First-principles data

According to HSE06, Ru5Ta4Zn (space group P4/mmm) has a calculated E_gap of 0.00 eV.
According to r2SCAN+SOC, the (110) surface plane of AuPt5 (space group P4/mmm) (5.9 Å thin film) (remark: doubtful: it includes the strain energy of another functional's geometry) has a specific surface energy of 1.91 J/m².
At the AM05 level, the (11-20) surface plane of P4Sn3 (space group R-3m) (4.1 Å thin film) shows a calculated E_gap of 0.00 eV.
At the SCAN+rVV10 level, Sc5SiTe5 (space group P-1) shows a mean density of states in a window of roughly ±0.4 eV centred on EF of 0.300 states/eV per atom.
At the GAM level, the (100) surface plane of B2C2Ca (space group I4/mcm) (5.3 Å thin film) shows a specific surface energy of 1.94 J/m².
At the GAM level, a neutral Au monovacancy in Al6Au2Pd (space group C2/m) (45 atoms per supercell, pure elements as reference) (remark: doubtful: it includes the strain energy of another functional's geometry) shows a defect formation enthalpy ΔHf of 1.89 eV.
According to EAM (force field), CoNi3 (space group R-3m) has an average volume per atom of 11.0 Å^3/atom.
According to r²SCAN, the (001) surface plane of Ta2W (space group I4/mmm) (19.5 Å thin film) has a specific surface energy of 2.86 J/m².
According to HSE06, a neutral Al antisite on the P site in AlAsGaP (space group Pmm2) (32-atom supercell) has a calculated largest spacing between adjacent energy levels near the Fermi level of 0.605 eV and a calculated electronic gap between occupied and empty levels of 0.000 eV.
At the rMS-RPBEl level, GeO3Zn ilmenite shows a conduction-band effective mass of 0.22 mₑ.
According to HSE06, a (101) film of Nb2Pt (ca. 12 Å thick, outermost niobium exchanged for vanadium) has a mean density of states in a window of roughly ±0.2 eV centred on EF of 0.617 states/eV per atom, a spin polarization near the Fermi level of 2.83 % and a largest single-site spin moment (m_max) of 2.401 Bohr magnetons.
At the PBEsol level, the (100) surface plane of AlGeSc (space group Cmcm) (5.9 Å thin film) (remark: doubtful) shows a mean density of states in a window of roughly ±0.2 eV centred on EF of 0.603 states/eV per atom.
At the PET-OMat-S (machine-learned potential) level, the (100) surface of HfNi2Si2 (space group I4/mmm) (5.6 Å film) shows a specific surface energy of 2.08 J/m².
At the r²SCAN level, the (110) surface of Y5Bi4Se (space group I4/m) (20.6 Å film) shows an average nearest-neighbor distance of 3.023 Å, a separation of the film's two opposite outermost atomic planes of 19.78 Å and a minimum nearest-neighbour distance of 2.834 Å.
At the AM05 level, a neutral Zn monovacancy (site 3 of 4) in Cd3O7Zn4 (space group R3m) (42-atom supercell) (remark: doubtful: the moment doesn't fit the electron count, so bands are partly filled on this k-mesh) shows a net μ_spin per cell of 1.84 Bohr magnetons and a largest single-site spin moment (m_max) of 0.333 Bohr magnetons.
At the HSE06 level, a neutral Ge antisite on the Ni site (11-fold site) in Ge2HfNi3 (space group P63/mmc) (36-atom supercell) shows a mean density of states in a window of roughly ±0.4 eV centred on EF of 0.335 states/eV per atom.
According to LDA, a H-on-O substitution (2-fold site) in beta-AgAlO2 (1 out of 16) has a calculated largest spacing between adjacent energy levels near the Fermi level of 1.029 eV and a calculated electronic gap between occupied and empty levels of 0.000 eV. Measurements on undoped AgAlO2 (Pna21) find a band gap of 2.95 eV (powder).
At the r²SCAN level, Cd3STe2 (space group Imm2) shows an E_form of -0.63 eV/atom.
According to r²SCAN, a Ca-on-Rb substitution in KRbS (space group Pnma) (1 out of 8) has a calculated largest spacing between adjacent energy levels near the Fermi level of 2.057 eV and a calculated electronic gap between occupied and empty levels of 0.087 eV.
According to r²SCAN, an Au-on-Ni substitution in Al2FeNi (space group P4/mmm) (1 out of 8) has an a of 2.896 Å, a unit cell dimension c of 5.638 Å, an average nearest-neighbor distance at the 14-coordinate dopant site of 2.721 Å and a change in average atomic volume of 2.149 %.
According to HLE17, a (001) film of Mg2O3Zn (parent-cubic {100} orientation, thickness of about 13 Å, with replacement of the outermost zinc by copper) has a WF of 6.75 eV.
At the r²SCAN level, the (100) surface of Nb2TiMoC4 (space group I-4m2) (8.8 Å film) shows a mean density of states in a window of roughly ±0.2 eV centred on EF of 0.451 states/eV per atom.
According to r²SCAN, the (110) surface plane of Co5Pd (space group P4/mmm) (5.4 Å thin film) has a mean density of states in a window of roughly ±0.2 eV centred on EF of 0.785 states/eV per atom, a spin polarization near the Fermi level of -67.50 % and a largest single-site spin moment (m_max) of 2.111 Bohr magnetons.
At the HSE06 level, a neutral O monovacancy (3-fold site) in O8PbZr3 (space group I-42m) (24 atoms per supercell, pure elements as reference) shows a defect formation enthalpy ΔHf of 2.06 eV.
According to r2SCAN+SOC, a neutral Sb antisite on the Hf site in Ga3Hf3Sb3Ti7 (space group P-62m) (32-atom supercell) has a mean density of states in a window of roughly ±0.4 eV centred on EF of 0.756 states/eV per atom.
According to MS0, a neutral N monovacancy (site 4 of 4) in Mg3N4SnSr (space group Cm) (27 atoms per supercell, pure elements as reference) (remark: doubtful: it includes the strain energy of another functional's geometry) has a defect formation enthalpy ΔHf of 2.55 eV.
At the PBEsol level, Ca substituting for Fe (next to 4 Fe and 4 Ga) in D03 Fe3Ga (space group Fm-3m) (1 in 24) shows an a of 5.742 Å, an average nearest-neighbor distance at the 8-coordinate dopant site of 2.628 Å and a change in average atomic volume of 3.976 %.
At the LDA level, La3MnGaSe7 (space group P63) (remark: not the ground state) shows a largest single-site spin moment (m_max) of 4.563 Bohr magnetons.
At the PBEsol level, Cu4CrFeSn2S8 (space group I-4m2) shows a total magnetic moment per atom of 0.46 μ_B/atom.
At the HSE06 level, the (110) surface plane of Bi2O7Ti2 (space group C2/m) (11.2 Å thin film) shows a calculated E_gap of 3.48 eV. Measurements on bulk Bi2O7Ti2 (Fd-3m) find a band gap of 3.0 eV.
At the HSE06 level, a Te-on-S substitution (site 2 of 2) in a sheet of Br2HfS2 (1 out of 12) shows an a of 6.787 Å, a cell parameter along the b axis of 12.08 Å, a z_max − z_min of the atomic positions of 3.991 Å, an average distance from the impurity site to its closest neighbour of 2.376 Å and a ΔA_atom/A_atom of 1.140 %.
At the r2SCAN+rVV10 level, a neutral S monovacancy (site 1 of 3) in AlLa3S7V (space group P63) (24 atoms per supercell, pure elements as reference) (remark: not the ground state; doubtful: it includes the strain energy of another functional's geometry) shows a defect formation enthalpy ΔHf of 4.57 eV.